First-principles data

[vdW-DF-cx] PtSe2 [P-3m1]: formation energy = -0.38 eV/atom
[PET-OMATPES (a learned potential that was trained on r²SCAN), at its own relaxed structure and not DFT's] Gd5Si3 [P63/mcm, hexagonal]: formation energy = -0.72 eV/atom
[RPBE] Ba2ZnV2O8 [P21/c]: lattice constant a = 8.393 Å, lattice constant b = 16.714 Å, lattice constant c = 6.212 Å, cell angle β = 89.95 degrees
[optB86b-vdW] mullite-type AlBO4Pb: calculated band gap = 2.80 eV
[rev-vdW-DF2] Bi2Ca [Cmcm, orthorhombic]: formation energy = -0.59 eV/atom
[SCAN] KP3Si2 [C2/c, monoclinic]: formation energy = -0.44 eV/atom
[r²SCANh] strontium selenate [P21/c, monoclinic], on the r2SCAN structure: calculated least direct gap = 5.66 eV
[r²SCAN+D3] C49 zirconium disilicide: bulk modulus = 135 GPa
[r²SCAN+D3] beta-gallium(II) sulfide [P63/mmc, hexagonal]: static dielectric constant = 8.0; vs observed: static permittivity = 8.63 (average over crystal directions)
[LAK] BiTeCl [P63mc]: calculated least direct gap = 1.50 eV; vs observed: band gap = 0.77 eV (an absorption edge that doping may raise slightly, at 5 K, by infrared transmission, on thin flakes)
[HSE06] alpha-Fe2O3 [R-3c] (remark: in its own antiferromagnetic order): net magnetic moment = 0.00 μB/atom; vs observed: saturation moment per atom = 0.002 μB (α (hematite), in a saturating field, along perpendicular to [111], weak ferromagnetic moment of canted antiferromagnet)
[PBE0] pyrochlore La2Hf2O7 [Fd-3m]: highest phonon at Γ with LO-TO splitting = 762 cm⁻¹
[PBEsol] α-tungsten hexachloride: lattice constant a = 6.243 Å, lattice constant c = 16.860 Å; vs observed: a = 6.088, c = 16.68 Å (α)
[PBEsol] Si2Th3 [P4/mbm, tetragonal]: lattice constant a = 7.759 Å, lattice constant c = 4.115 Å; vs observed: a = 7.835, c = 4.154 Å (diffraction)
[PBEsol] LaOBr [P4/nmm]: calculated least direct gap = 3.57 eV; vs observed: band gap = 5.35 eV (powder, diffuse reflectance)
[an optimally tuned hybrid with spin-orbit coupling] orthorhombic iodine, on the r2SCAN+rVV10 structure: calculated least direct gap = 2.15 eV; vs observed: band gap = 1.35 eV (electrical and photoconductivity measurements)